Experiment gives TlSe (I4/mcm) a smallest direct gap of 1.05 eV (along c, polarised optical measurement).
Q: What does r2SCAN0 give for tetragonal TlSe (space group I4/mcm)?
A: The calculated minimum direct band gap is 2.12 eV.

In experiments on BaB6 (Pm-3m), the Young's modulus is 385.4 GPa (293 K).
Task: estimate the DFT (r2SCAN) result for BaB6 (barium boride) (space group Pm-3m).
Answer: polycrystalline shear modulus G 139 GPa, effective isotropic Young modulus Y 319 GPa, aggregate Poisson's ratio 0.145, elastic stiffness constant C11 397 GPa, elastic stiffness constant C12 26.1 GPa and elastic stiffness constant C13 26.1 GPa

Q: What does r2SCAN+rVV10 give for beta-cobalt monoaluminide (remark: in its own antiferromagnetic order)?
A: The total magnetic moment per atom is 0.00 Bohr magnetons per atom.

Task: estimate the MACE-MPA-0 (a learned potential that was trained on PBE), at its own relaxed structure and not DFT's result for ScOs2 (space group P63/mmc).
Answer: ΔH_f -0.39 eV per atom